| Compound | Symmetry | experimental value | Functional | Remark | Result |
|---|---|---|---|---|---|
| gamma-manganese(IV) oxide | C2/m, monoclinic | MnO2 (P42/mnm): ordered moment 2.34 μB (for Mn) | r2SCAN | the magnetic order is undecided | largest atomic moment 2.47 μB; magnetisation 0.40 T; lead of parallel spins over the best other order -50 meV per magnetic atom |
| MnTlAs | P4/nmm | - | r2SCAN+rVV10 | - | largest atomic moment 3.85 μB; magnetisation 0.00 T; size of the spin polarisation at Fermi level 0.0 %; lead of parallel spins over the best other order -346.5 meV per magnetic atom |
| Li4TlTe3 | P4/mmm, tetragonal | - | r2SCAN | - | largest atomic moment 0.21 μB; magnetisation 0.00 T; lead of parallel spins over the best other order -10 meV per magnetic atom |
| Fe2BeSi | I4/mmm, tetragonal | - | r2SCAN | - | largest atomic moment 1.55 μB; magnetisation 0.00 T; size of the spin polarisation at Fermi level 0.0 %; lead of parallel spins over the best other order -33 meV per magnetic atom |